When GaHg2CsTe4 (I222, orthorhombic) is calculated with PBEsol, the volume is 37.2 Å³ per atom. When GeS (F-43m, cubic) is calculated with r²SCAN+rVV10, the volume is 27.2 Å³ per atom. In experiments on GeS (Pnma), the volume is 20.48 Å³/atom (diffraction).